Compound; Space group; Case; experimental value; Functional; Calculated minimum direct band gap [eV]
Cd7S5Se2; R3m; +2% uniaxial strain along [1-100]; -; PBEsol; 0.487
NaInO2; R-3m; +0.8% biaxial strain in the (0001) plane; unstrained NaInO2 (R-3m): band gap 3.9 eV (powder); GLLB-SC; 4.235
TaReS₂Se₂; -; 2D slab; -; PBEsol; 1.413
Li2BiNbO6; R-3; -; -; GW (G₀W₀@PBE); 2.529
GeO2; I4/m; -; GeO2 (rutile, P42/mnm): band gap 4.68 eV; HSE06@PBE; 4.420
rutile-type ZnF₂; -; -; band gap 7.0 eV; HSE06; 5.977
SiPS3; -; sheet; -; PBE; 1.678
HfSSe; P3m1, trigonal; -1.5% uniaxial strain along [1-100]; -; GW (G₀W₀@PBE); 2.246
cubic perovskite CsPbI₃; -; at 3 GPa; -; GW (G₀W₀@PBE); 1.701
Cd₄SiS₆; Cc, monoclinic; +1.5% shear strain between [010] and [001]; unstrained Cd4SiS6 (monoclinic, Cc): band gap 2.75 eV; HSE06@PBE; 2.517
Bi₂Te₂Se; R3m, rhombohedral; +0.8% uniaxial strain along [1-100]; Bi2Te2Se (R-3m): band gap 0.3 eV (n-type); LDA; 0.258
Mg₄S₂SeTe; P3m1, trigonal; -; -; PBE; 1.328
cubic BaZrO₃; -; on the lattice of SrZrO3; unstrained BaZrO3 (cubic perovskite, Pm-3m): smallest direct gap 5.3 eV (Γ-Γ); PBE; 3.426
K2Li8NbVO10; P1; -; -; r2SCAN; 2.546
MoSSe; P6̄m2, hexagonal; -; -; HSE06@PBE; 1.407
GeSi₂N₄; I4̄2d, tetragonal; -; -; PBEsol; 3.173
Sn₂Pb₂SSe₃; Pm, monoclinic; -; -; LDA; 0.761
Li₄TaBiV₂O₁₂; R3, rhombohedral; +0.8% biaxial strain in the (0001) plane; -; r2SCANh; 2.692
cubic BP; -; -; BP (F-43m): smallest direct gap 4.25 eV (film, photo- and electroreflectance); PBEsol+D3; 3.400
CdSn₃O₄; P4mm, tetragonal; -; -; rVV10; 1.264
BaPbZr2O6; I4mm; -; -; HSE06; 4.952
AgPO₃; R3m, rhombohedral; -; -; LDA; 1.504
SnGeSi₆; R3m, rhombohedral; +1.2% biaxial strain in the (0001) plane; -; B3PW91; 1.118
Ge2SSe; Pm; +2% biaxial strain in the (001) plane; unstrained Ge2SSe (alloy, Pnma): smallest direct gap 1.38 eV (polarised absorption and photoreflectance); r2SCAN+rVV10; 1.410